First-principles data

Task: estimate the r2SCAN result for palmierite-type strontium orthovanadate (remark: doubtful).
Answer: directional harmonic mean hole mass ⟨1/mh*⟩⁻¹ 2.172 m_e

Task: estimate the r2SCAN+rVV10 result for Cr2 K1 O8 Rb1 Sr1 in R3m (biaxially strained by +4.5% in the (0001) plane).
Answer: average volume per atom 16 Å^3/atom

Task: estimate the HSE06 result for Hg2 Mg1 S3 in Cc (+1.2% [010] uniaxial strain).
Answer: lattice parameter a 7.100 Å, lattice constant b 12.51 Å, cell parameter along the c axis 7.123 Å, mass per unit volume 5.794 g/cm^3, mean nearest-neighbour distance 2.492 Å and smallest first-neighbour distance of sulfur 2.455 Å

Q: What does r2SCAN give for Al3As2Se in P-3m1?
A: The D(E) averaged from about 0.2 eV below to about 0.2 eV above EF is 0.159 states/eV per atom.

Task: estimate the r2SCAN result for Hg3 Te7 Zn4 in R3m (-4.5% biaxial strain in (0001), no Poisson relaxation).
Answer: ΔE vs. the undeformed cell 45.95 meV/atom and average in-plane stress (tensile positive) -5.677 GPa

Q: What does PBEsol give for B4 N5 Sb1 in I4̄ (remark: doubtful)?
A: The wavenumber of the lowest-lying optical phonon at the Brillouin zone centre (negative if imaginary) is 125.9 cm-1.

Task: estimate the PBEsol result for Ag2 As1 Cs4 P1 in Amm2 (+1.6% biaxial strain in (100), no Poisson relaxation) (remark: doubtful).
Answer: electron effective mass m* 0.54 m_e

Task: estimate the r2SCAN result for Ge5C7 in Cm (-3.6% biaxial strain in the (001) plane, other dimensions held).
Answer: D(E) averaged from about 0.4 eV below to about 0.4 eV above EF 0.172 states/eV per atom and average in-plane stress (tensile positive) -18.01 GPa

Q: What does AM05 give for C15 PuNi₂ (remark: doubtful: the run may have ended in a false, metastable or unconverged electronic or spin state)?
A: The average volume per atom is 13 Å^3/atom.
Experimentally, it has a volume of 15.29 Å³/atom (diffraction).

Task: estimate the HSE06 result for In5AlAs4Sb2 in Pmm2.
Answer: theoretical band gap 0.5 eV

Q: What does r2SCAN give for potassium nickel trichloride (KNiCl₃) in Pm3̄m (lattice parameters set to KHgCl₃ values)?
A: The arithmetic mean of the Voigt and Reuss shear moduli is 9.01 GPa, the Hill-averaged Young's modulus is 20.72 GPa, the elastic stiffness c11 is 15.41 GPa, the elastic stiffness c12 is 7.07 GPa, the elastic stiffness c44 is 15.00 GPa and the highest spin moment of any atom is 1.746 Bohr magnetons.

Q: What does r2SCAN+rVV10 give for SnPd4In in Cmmm?
A: The formation enthalpy is -0.5 eV per atom.

Task: estimate the N12 result for Co3RhNi2 in P3m1.
Answer: D(E) averaged from about 0.2 eV below to about 0.2 eV above EF 1.346 states/eV per atom, spin polarization near EF -46.60 % and highest spin moment of any atom 1.668 Bohr magnetons

Task: estimate the DD-RSH-CAM result for double perovskite Ba₂YSbO₆ in Fm3̄m.
Answer: theoretical band gap 7.0 eV

Task: estimate the r2SCAN result for Cr6 Ge6 Ti1 in P6/mmm.
Answer: D(E) averaged from about 0.4 eV below to about 0.4 eV above EF 0.789 states/eV per atom

Q: What does r2SCAN give for ordered Ge₁.₅Si₁.₅N₄ in R3?
A: The electron effective mass m* is 0.36 m_e.